Calculated properties

We ran r2SCAN on LiYPdSi (space group F-43m) and found that its enthalpy of formation is -0.74 eV/atom.

We ran SOGGA on La3Y3Bi3Te2Se (space group Cm) and found that its DOS near EF (about ±0.4 eV) is 0.456 states/eV per atom and its enthalpy of mixing ΔH_mix from the R3m end members LaYBiTe and LaYBiSe is 6.334 meV/atom.

We ran PBEsol on kesterite ZnCu2GeS4 and found that its lowest optical phonon frequency at Γ (imaginary shown as negative) is 80.50 cm^-1.

When Zn2Cd3SeTe4 (space group No. 119) is calculated with PET-OMat-S+D3(BJ) (machine-learned potential), the arithmetic mean of the Voigt and Reuss shear moduli is 15.68 GPa, the aggregate Young's modulus Y (VRH) is 42.13 GPa, the elastic stiffness constant C11 is 70.02 GPa, the elastic stiffness constant C12 is 24.77 GPa, the elastic stiffness constant C13 is 38.70 GPa and the elastic stiffness constant C33 is 58.42 GPa.

When Ga4In3P6As (space group No. 160) is calculated with MACE-MPA-0+D3(BJ) (machine-learned potential), the cell volume per atom is 23.0 Å3/atom.

We ran r2SCAN on ZnRuNbHf (space group No. 139) (+2.25% shear strain between [001] and [110]) and found that its average nearest-neighbor distance ⟨dNN⟩ is 2.742 angstrom, its shortest Ru–neighbor distance in the first coordination shell is 2.719 angstrom and its longest Ru–X distance (X = first-shell neighbor) is 2.785 angstrom.

We ran r2SCAN on RuAgZn2 (space group P4/mmm) (on the lattice of RuCuZn2) and found that its ρλ along the c-axis is 17.52 10⁻¹⁶ Ω m².

We ran r2SCAN on ZnAlSbTe (space group R3m) and found that its enthalpy of formation is -0.41 eV/atom.

We ran LDA on FeCaOS (space group No. 36) and found that its total magnetic moment per atom is 0.00 μB/atom.

When Al2CO (space group R-3m) is calculated with PET-OMat-S (machine-learned potential), the lowest optical phonon frequency at Γ (imaginary shown as negative) is 144.1 cm^-1, the directionally averaged lattice thermal conductivity κL at 300 K is 11.74 W m⁻¹ K⁻¹, the in-plane (⊥ c) lattice thermal conductivity at 300 K is 12.09 W m⁻¹ K⁻¹, the lattice thermal conductivity in the c direction at 300 K is 11.04 W m⁻¹ K⁻¹ and the orientation-averaged phonon thermal conductivity at 300 K for isotopically pure material is 11.75 W m⁻¹ K⁻¹.

We ran r2SCAN on Cd4SeS3 (space group No. 38) and found that its highest phonon frequency at q = 0 for the cell used in the calculation is 299.8 cm^-1 and its enthalpy of mixing ΔH_mix from the P42/mnm end members CdS and CdSe is 4.449 meV/atom.

When Al4Pt4VTa3 (space group No. 215) is calculated with PET-OMat-S (machine-learned potential), the bulk modulus K is 172 GPa.

We ran PBEsol on Ca5SrO6 (space group No. 12) (-1.5% biaxial strain in the (001) plane) and found that its lowest optical phonon frequency at Γ (imaginary shown as negative) is 155.9 cm^-1, its mean electronic dielectric constant ε∞ is 3.878 and its orientationally averaged refractive index in the long-wavelength limit is 1.969.

We ran HSE06+D3(BJ) on MoWS4 (space group No. 187) (+1.5% biaxial strain in the (0001) plane) and found that its calculated E_gap is 1.03 eV. As measured, unstrained MoWS4 (alloy, P63/mmc) has a band gap of 1.4 eV (photoluminescence at ambient conditions).

When MgZn2S3 (space group P3m1) is calculated with LDA, the cell volume per atom is 19.6 Å3/atom.

When KCu2BiCl6 (space group R-3) is calculated with M08-HX, the calculated E_gap is 6.57 eV.

When V2Ta3CN4 (space group No. 156) is calculated with PBEsol, the bulk modulus K is 339 GPa.

We ran rigid-ion Morse (force field) on rutile SnO2 (+3% biaxial strain in the (100) plane) and found that its cell volume per atom is 12.3 Å3/atom. Measurements on unstrained SnO2 (P42/mnm) find a volume of 11.92 Å³/atom (diffraction).

When ZnLi2GeSe4 (space group No. 121) is calculated with HSE06, the calculated direct gap Eg,dir is 2.290 eV. As measured, ZnLi2GeSe4 (monoclinic, Pc) has a band gap of 2.5 eV (approximate value).

We ran MGGAC on Al6Ru3Ti2Hf (space group No. 44) (remark: doubtful) and found that its electron band mass is 0.42 m_0.

When In2ScN3 (space group No. 164) (-1% biaxial strain in the (0001) plane) is calculated with SOGGA, the E(ε) − E(0) is 3.434 meV/atom and the mean in-plane stress σ∥ (positive = tensile) is -4.416 GPa.

When Al4PAs3 (space group P3m1) is calculated with PBEsol, the lowest optical phonon frequency at Γ (imaginary shown as negative) is 57.40 cm^-1, the mean electronic dielectric constant ε∞ is 9.209, the directionally averaged lattice thermal conductivity κL at 300 K is 40.05 W m⁻¹ K⁻¹, the in-plane (⊥ c) lattice thermal conductivity at 300 K is 44.49 W m⁻¹ K⁻¹, the lattice thermal conductivity in the c direction at 300 K is 31.18 W m⁻¹ K⁻¹ and the orientation-averaged phonon thermal conductivity at 300 K for isotopically pure material is 40.05 W m⁻¹ K⁻¹.

We ran OFR2 on Zr2N (space group No. 136) and found that its DOS near EF (about ±0.2 eV) is 0.472 states/eV per atom.

We ran TPSS on Al2In2AsSb3 (space group No. 115) and found that its enthalpy of formation is -0.13 eV/atom.